DFT results

| formula | symmetry | lab value | theory | volume [Å³ per atom] |
|---|---|---|---|---|
| FeCuPb2Sr2O6 | Pmc2_1, orthorhombic | volume 15.34 Å³/atom (diffraction) | r2SCAN+U | 15.6 |